{"compound": "MgZn2O3", "space_group": "Imm2", "method": "HSE06@PBE", "theoretical smallest direct gap [eV]": 3.257, "observed": "MgZn2O3 (alloy, P63mc): band gap = 3.99 eV (film, optical transmission)"}
{"compound": "β-gallium selenide", "space_group": "#194", "system": "isolated sheet, 1 layer thick", "method": "PBE0@PBE", "theoretical smallest direct gap [eV]": 3.692, "observed": "bulk GaSe (P63/mmc): smallest direct gap = 1.97 eV (powder, diffuse reflectance)"}
{"compound": "Li2N2Sn", "space_group": "#164", "method": "PBE0@PBE", "theoretical smallest direct gap [eV]": 3.731}
{"compound": "(100) orthorhombic magnesium silicon nitride surface", "space_group": "#33", "system": "8.0 Å slab", "method": "HSE06@PBE", "theoretical smallest direct gap [eV]": 3.451, "observed": "MgSiN2 (Pna21): smallest direct gap = 6.35 eV (film, optical transmittance)"}
{"compound": "Ge (germanium)", "system": "(111) surface plane, slab thickness 9.8 Å, H-passivated", "method": "r2SCAN", "theoretical smallest direct gap [eV]": 0.878}
{"compound": "(11-20) Ge3SiSn2 surface", "space_group": "#156", "system": "slab thickness 4.2 Å, H-passivated", "method": "PBE+D3", "theoretical smallest direct gap [eV]": 2.005}
{"compound": "ordered In0.5Ga0.5Se", "space_group": "#164", "method": "HSE03", "theoretical smallest direct gap [eV]": 1.151}
{"compound": "CdF4Sr", "space_group": "#166", "method": "HSEsol", "theoretical smallest direct gap [eV]": 6.663}
{"compound": "ordered InTe0.25Se0.25S0.5", "space_group": "#8", "system": "isolated sheet, N = 2 layers", "method": "HSE06@PBE", "theoretical smallest direct gap [eV]": 1.755}
{"compound": "ZrMo2O8 (zirconium molybdate)", "space_group": "#164", "system": "isolated sheet, 1 layer thick", "method": "PBE+D3(BJ)", "theoretical smallest direct gap [eV]": 3.339}
{"compound": "SSeW", "space_group": "#8", "system": "isolated sheet, N = 3 layers", "method": "revPBE", "theoretical smallest direct gap [eV]": 1.436, "observed": "SSeW (alloy, P63/mmc): optical gap = 1.77 eV (1 layer, micro-photoluminescence peak)"}
{"compound": "ordered Ge0.5Si0.5O2", "space_group": "#14", "method": "LAK", "theoretical smallest direct gap [eV]": 4.102}
{"compound": "tetradymite-type Bi2SeTe2", "space_group": "#166", "method": "LDA", "theoretical smallest direct gap [eV]": 0.184, "observed": "band gap = 0.26 eV (tetradymite, rhombohedral, powder, 300 K, diffuse reflectance FT-IR)"}
{"compound": "GeN4Si2", "space_group": "#11", "method": "HSE06@PBE", "theoretical smallest direct gap [eV]": 5.597}
{"compound": "Y2O3 (yttrium oxide)", "space_group": "#56", "method": "PBEsol", "theoretical smallest direct gap [eV]": 3.089, "observed": "Y2O3 (Ia-3): band gap = 5.8 eV"}
{"compound": "(001) monoclinic lithium sulfate surface", "system": "7.9 Å slab", "method": "HSE06@PBE", "theoretical smallest direct gap [eV]": 7.479}